Calculated properties

- Ba3SeO6 (C2/m, No. 12): r2SCAN+rVV10 volume per atom 15.6 Å³ per atom
- Ni2Ga3 (P-3m1, No. 164): r2SCAN+rVV10 volume per atom 13.4 Å³ per atom; vs experimental value: volume 13.89 Å³/atom (diffraction)
- Sr2CuFeO6 (P4/mmm, No. 123): r2SCAN meta-GGA volume per atom 11.1 Å³ per atom
- Nb2Ni5Te6 (P-1, No. 2): r2SCAN+rVV10 volume per atom 20.4 Å³ per atom
- Zn3MnFe8O16 (P-4m2, No. 115): r2SCAN+U volume per atom 10.8 Å³ per atom
- Ni20Ga3B6 (Fm-3m): r2SCAN meta-GGA volume per atom 9.7 Å³ per atom
- SrCoAl4 (Cmcm, No. 63): r2SCAN meta-GGA volume per atom 18.6 Å³ per atom
- B4PF9 (Pnma, No. 62): r2SCAN meta-GGA volume per atom 15.0 Å³ per atom; vs experimental value: volume 15.94 Å³/atom (diffraction)
- Cu2CdSnTe3S (Cm, No. 8): r2SCAN+rVV10 volume per atom 27.3 Å³ per atom
- CdAl5 (P6/mmm, No. 191): r2SCAN+rVV10 volume per atom 18.9 Å³ per atom
- CsTbW2O8 (C2/c): r2SCAN meta-GGA volume per atom 13.8 Å³ per atom
- Hf6CN2 (P-31m, No. 162): DFT (PBEsol) volume per atom 15.5 Å³ per atom
- BaMg2(PO4)2 (P-3, No. 147): r2SCAN0 volume per atom 15.1 Å³ per atom
- LaTaON2 (Fmmm, No. 69): HSE06 hybrid DFT volume per atom 13.0 Å³ per atom
- Sc17Ir6SbO36 (P1, No. 1): r2SCANh volume per atom 11.8 Å³ per atom
- Zr2AsTe2 (R-3m, No. 166): vdW-DF3-opt2 volume per atom 25.6 Å³ per atom